| Crystal | Space group | Case | lab value | Theory | Remark | Result |
|---|---|---|---|---|---|---|
| LaCoNiP2 | I-4m2 | under biaxial strain of +2% in the (001) plane | - | PBEsol | - | minimum optical phonon frequency ω_min at the Γ point (imaginary modes negative) 123.0 cm⁻¹ |
| ScZrN | P-6m2 | - | - | PBEsol | without LO-TO splitting | highest Γ-point phonon frequency 556 cm⁻¹ |
| BaS2 | I4/mcm | +1.5% biaxial strain in the (001) plane, other dimensions held | - | PET-OMAD-S (machine-learned potential) | - | E_strained − E_unstrained 3.715 meV atom⁻¹; average in-plane normal stress (+ tensile, − compressive) 1.449 GPa |
| BaPb5Sr2Ta4O18 | P-6 | - | - | SevenNet-0 (machine-learned potential) | - | polycrystalline shear wave velocity 1.788 km/s; Debye temperature (elastic) 234.7 K |
| CsRb2InBr2Cl2 | P2/m | - | - | r2SCAN+rVV10 | doubtful: the cell and its end members may not have kept one structure | formation energy referenced to the P2/m phases of CsRb2InBr4 and CsRb2InCl4 15.56 meV atom⁻¹ |
| HfPtPd2 | P4/mmm | - | - | HSE06 | - | bulk elastic modulus 211 GPa |
| Mo3SSe4Te | Cm | -3.6% biaxial strain in the (100) plane | - | rVV10 | without LO-TO splitting | highest Γ-point phonon frequency 381 cm⁻¹ |
| Zr3S4Te2 | P-3m1 | under biaxial strain of +0.5% in the (0001) plane | - | r²SCAN | - | computed band-gap energy 0.00 eV |
| potassium cyanide (KCN) | Pnma | - | - | evGW0@r2SCAN | - | computed band-gap energy 9.68 eV |
| Sr2Ca2Mg2AsP3 | Cm | [001], [010] shear strain component = +0.75% | - | MACE-MPA-0 (machine-learned potential) | without LO-TO splitting | highest Γ-point phonon frequency 311 cm⁻¹ |
| cristobalite-type AlPO4 | I-4 | - | AlPO4 (phase not stated): optical gap = 8.1 eV | r²SCAN | - | computed band-gap energy 6.49 eV |
| Sr2PtGe | Amm2 | - | - | OFR2 | doubtful: it includes the strain energy of another functional's geometry | formation energy per atom -0.75 eV atom⁻¹ |
| Au3In | P4/mmm | - | Au3In (Pmmn): volume = 17.98 Å³/atom (diffraction) | r²SCAN | - | volume per atom 18.9 A^3/atom |
| CaPd2AsP3 | Imm2 | - | - | HSE06 | - | volume per atom 19.8 A^3/atom |
| SrPdGe3 | I4mm | at 5 GPa | SrPdGe3 (I4mm) at ambient pressure: a = 4.468 Å (X-ray powder diffraction) | r²SCAN | - | length of lattice vector a 4.402 Å; lattice constant c 10.09 Å; mass density 6.995 g/cm3; avg. NN distance rNN 2.626 Å; ⟨d⟩ from the Pd site to its 5 NNs 2.472 Å |
| Sc2AgZn | P4/mmm | - | - | HSE06 | - | computed band-gap energy 0.00 eV |
| ordered W2.5Mo0.5Al | P-4m2 | - | - | PET-OMAD-S (machine-learned potential) | - | volume per atom 15.2 A^3/atom |
| Ru2Pd4NiPtGe4 | I-42m | - | - | r2SCAN+rVV10 | - | formation energy per atom -0.29 eV atom⁻¹ |
| ordered Hg0.5Zn0.5Te | P-4m2 | under biaxial strain of -3% in the (001) plane | - | HSE06 | - | computed lowest direct band-gap energy E_dir 0.887 eV |
| Nb2CuCS2 | P3m1 | under biaxial strain of -0.5% in the (11-20) plane | - | r²SCAN | - | minimum optical phonon frequency ω_min at the Γ point (imaginary modes negative) 95.38 cm⁻¹ |
| CrFeCoSn | F-43m | - | - | PET-OMat-S (machine-learned potential) | - | bulk elastic modulus 127 GPa |
| Ta2Zr5 | I4/mmm | - | - | HISS | - | computed band-gap energy 0.00 eV |
| LiGaGe | F-43m | with the lattice vectors of LiAlGe | - | LDA | - | electronic density of states near the Fermi level (within about 0.2 eV) 0.032 states/eV per atom |
| ZrTi2Ni3Si3 | P3m1 | - | - | PET-OMat-S (machine-learned potential) | - | minimum optical phonon frequency ω_min at the Γ point (imaginary modes negative) 118.1 cm⁻¹ |